r2SCAN gives gallium phosphide (space group P6$_3$/mmc, #194) a mean atomic volume of 16.9 Å^3/atom. In experiments on GaP (F-43m), the volume is 20.24 Å³/atom (diffraction). r2SCAN predicts that CaPd$_2$PSi (space group I4mm, #107) has a mean atomic volume of 16.9 Å^3/atom.